Calculated properties

crystal  symmetry  system  method  calculated largest spacing between adjacent energy levels near the Fermi level [eV]  calculated E_LUMO − E_HOMO [eV]  lab value
MgZnSn2O6  R3, no. 146  neutral zinc self-interstitial, 40-atom cell  HSE06 hybrid DFT  2.410  1.239  -
MoSSe  P-6m2, no. 187  phosphorus atom occupying a sulfur lattice site, 12.5% P  optB88-vdW  0.452  0.000  MoSSe (P3m1): optical gap 1.68 eV (film, 1 layer, photoluminescence)